Computed values

Formula	Symmetry	System	observed	Functional	Remark	Result
Ag2SrSiTe4	I-42m	-	-	r2SCAN+rVV10	-	density ρ 5.78 g/cc; E_coh per atom 3.43 eV atom⁻¹; D(EF) 0.009 per eV per atom
LiRb2SbF6	Fm-3m	(110)-oriented surface	-	r2SCAN+rVV10	-	surface energy σ 0.22 J/m^2
molybdenum nickel phosphide MoNiP2	P6_3/mmc	spin-orbit: if heavy	-	DFT (r2SCAN)	-	r2SCAN electron-phonon resistivity at 300 K in the lowest-resistivity direction, including any SOC correction 21.55 micro-ohm cm; r2SCAN electrical resistivity anisotropy ratio (max/min, including any SOC correction) 1.02; Ziman resistivity ρe-ph at T = 77 K 2.48 micro-ohm cm; phonon-limited TCR at 300 K (r2SCAN, including any SOC correction) 0.392 % per K; Drude relaxation time at 300 K (r2SCAN, with any spin-orbit correction) 19.6 fs; r2SCAN plasma energy including any spin-orbit correction 3.39 eV
Ge2SiAs	R-3	-	-	r2SCAN+D4	-	bulk modulus B0 62 GPa
AlP3N6	Ia-3	-	-	DFT (r2SCAN)	-	volume 8.2 Å³ per atom
beta-MoGe2	I4/mmm	-	MoGe2 (phase not stated): band gap = 0 eV (metallic, no gap)	DFT (PBEsol)	-	calculated band gap 0.00 eV
Ba-Rh-Ag compound Ba12Rh5Ag	C2/m	-	-	r2SCAN+rVV10	-	bulk modulus B0 12 GPa
vanadium oxide V3O8	Cmmm	-	V3O8 (C2/m): volume = 12.51 Å³/atom (diffraction)	DFT (r2SCAN)	-	volume 11.8 Å³ per atom
Be12BC5	P-3m1	-	-	DFT (r2SCAN)	-	calculated band gap 0.00 eV
rhombohedral perovskite CsGeI3	-	-	volume = 42.79 Å³/atom (293 K, diffraction)	r2SCAN+rVV10	-	volume 42.2 Å³ per atom
KCdCl3	Pnma	-	-	HSE06 with spin-orbit coupling	-	valley splitting at the valence band maximum (HSE06) 0.000 meV
niobium vanadium oxide Nb3V3O8	Cm	-	-	r2SCAN+DMFT at 600 K with no U on the anions, paramagnetic, from the conductivity under 0.5 eV	as a metal, which may be false	plasma energy from the DMFT conductivity integrated up to 0.5 eV 1.42 eV
ScSiTe3	R-3	temperature: 600, bands: hse06, carriers: electrons, doping: 19	-	AMSET without the carriers' screening of phonons (r2SCAN's bands fitted to HSE06's, with spin-orbit coupling)	-	AMSET electron drift mobility at T = 600 K 25 cm²/(V s); electron drift mobility along the second-best axis at T = 600 K from AMSET 37 cm²/(V s); relative contribution of polar optical phonons to electron scattering in the pure crystal at 600 K 97 %; electron POP scattering rate at 600 K (undoped crystal) 95.0 per ps; electron drift mobility μ computed using AMSET at a carrier density of 10¹⁹ cm⁻³ and 600 K 19 cm²/(V s); electrical conductivity at an electron concentration of 10¹⁹ cm⁻³ and 600 K (AMSET) 30 S/cm
iron titanium oxide Fe2TiO5	Cmcm	-	formation enthalpy = -1753.5 kJ/mol (pseudobrookite, 298 K)	r2SCAN+U	-	formation energy per atom -2.27 eV atom⁻¹
Mg3CdPo4	P-43m	-	-	hybrid DFT (HSE06)	-	calculated band gap 1.42 eV
lead bismuth selenide Pb7Bi4Se13	C2/m	-	volume = 28.80 Å³/atom (300 K, diffraction)	r2SCAN+rVV10	-	volume 29.1 Å³ per atom
thallium niobium selenide TlNbSe3	P2_12_12_1	-	-	hybrid DFT (HSE06)	-	calculated band gap 0.63 eV
scandium vanadium iridium antimonide ScVIr2Sb2	I-42d	-	-	Meep, on r2SCAN with the gap of HSE06	-	ER of the wire-grid polarizer (WGP) at 365 nm 54.7 dB; 365 nm transmittance as a wire-grid polarizer 59 %
Ta-Ru-Cd-Sn compound Ta2Ru4CdSn	I4_1/amd	temperature: 300	-	Boltzmann equation in PET-MAD, on a structure that the potential relaxed and DFT didn't	without scattering by electrons	average phonon thermal conductivity at 300 K from Boltzmann transport with an ML potential 14.48 W/(m·K); MLIP-BTE lattice thermal conductivity κL in the best-conducting direction at 300 K 14.62 W/(m·K); lowest directional lattice thermal conductivity at 300 K from the Boltzmann transport equation with a machine-learning interatomic potential 14.21 W/(m·K); lattice thermal conductivity anisotropy ratio κ_max/κ_min at 300 K (BTE, machine-learned potential) 1.03; average isotopically pure lattice thermal conductivity at 300 K (BTE, machine-learning potential) 15.78 W/(m·K); aa component of the lattice thermal conductivity tensor at 300 K (phonon Boltzmann equation, ML interatomic potential) 14.62 W/(m·K)
tantalum carbide TaC	P6_3/mmc	-	TaC (Fm-3m): shear modulus = 221 GPa, Young's modulus = 560 GPa	DFT (r2SCAN)	-	shear modulus G 228 GPa; elastic modulus 559 GPa
TiHf2SiO8	I-4	-	-	DFT (r2SCAN)	-	formation energy per atom -3.47 eV atom⁻¹
calcium molybdenum technetium germanide CaMo3Tc3Ge6	P6mm	-	-	DFT (r2SCAN)	the magnetic order is undecided	net magnetization 0.17 μB/atom
hafnium titanium oxide HfTiO4	I4_1/amd	-	HfTiO4 (orthorhombic, Pbcn): optical gap = 3.42 eV (film, as deposited, indirect allowed transition, XPS Hf:Ti 0.48:0.52, optical absorption)	DFT (r2SCAN)	-	calculated band gap 4.08 eV
platinum tin sulfide PtSnS	Pca2_1	-	-	DFT (r2SCAN)	-	ε∞ (r2SCAN) 16.74
Y2AlTeSeBr5	C2	-	-	r2SCAN with the gap of HSE06, with independent particles	-	k_film(193 nm) 1.14; refractive index n of the film at 193 nm 2.13
Nb6TiZrHg2Ag6O24	R3	-	-	r2SCANh	-	net magnetization 0.00 μB/atom
Nd3O4F	R-3m	temperature: 300	-	Boltzmann equation in r2SCAN	-	average κL (r2SCAN, 300 K) 3.44 W/(m·K); lowest principal lattice thermal conductivity at 300 K from the phonon Boltzmann equation with r2SCAN force constants 2.66 W/(m·K); κL,max/κL,min at 300 K (r2SCAN, BTE) 1.44; r2SCAN average phonon linewidth-to-frequency ratio at 300 K 3.0 %; off-diagonal fraction κOD/κL at 300 K (BTE, r2SCAN) 12.21 %
Cu2In6O5Br5	Cmcm	-	-	r2SCAN, for the best-conducting or the mean polarisation	-	first plasmon energy Ep (best-conducting or mean polarisation) 1.62 eV
B2 MoW	Pm-3m	(210)-oriented surface	-	DFT (r2SCAN)	-	surface energy σ 3.63 J/m^2
BF6P	P2_12_12_1	element: P	-	the Bethe-Salpeter equation for an X-ray absorption spectrum (on r2SCAN's bands)	-	σ_abs at the first P K-edge XAS peak (BSE) 1.24 Mb
HgAg2SiTe4	I-4	temperature: 600, bands: hse06, carriers: electrons, doping: 19	-	strained cells' stresses (r2SCAN)	-	P-wave modulus M as provided to AMSET 63 GPa
In3SnO6	R3	-	-	r2SCAN+rVV10, from the optical spectrum	-	Drude plasma energy ħω_p 3.46 eV